compound & symmetry & case & theory & remark & result & experimental value \\
\hline
MgIn2SiO6 & P-6m2 & - & PBE & - & E_form -1.91 eV atom⁻¹ & - \\
MgCd3Zn2S6 & P3m1 & - & PET-OMat-S+D3(BJ) (machine-learned potential) & - & bulk modulus B0 63 GPa & - \\
Ta4NiAl11 & C222 & -2% (001) biaxial strain & LDA & - & atomic volume 14.5 A^3/atom & - \\
NbMo2S3Se3 & P3m1 & +0.75% (0001) biaxial strain & GFN1-xTB (tight binding) & doubtful: it relaxed to a cell whose proportions differ from the given one's by over 8% & atomic volume 18.2 A^3/atom & - \\
Sr2ZrRuO6 & P4/mmm & -1.5% uniaxial strain along [001] & PBEsol & - & lattice constant a 5.709 angstrom; cell parameter along the c axis 3.937 angstrom; D_calc 5.998 g cm⁻³; ⟨dNN⟩ 2.141 angstrom; shortest bond length from Ru to its first coordination sphere 1.968 angstrom; first-shell Ru bond distance (max.) 1.975 angstrom & - \\
alpha-Zr & - & - & PBEsol & - & atomic volume 22.5 A^3/atom & volume 23.28 Å³/atom (diffraction) \\
GePSe3 & P21/c & - & vdW-DF2 & - & hole conductivity effective mass (directional harmonic mean) 1.026 m_e & - \\
InSe & - & two-dimensional structure & PBEsol & - & theoretical minimum direct band gap 1.772 eV & - \\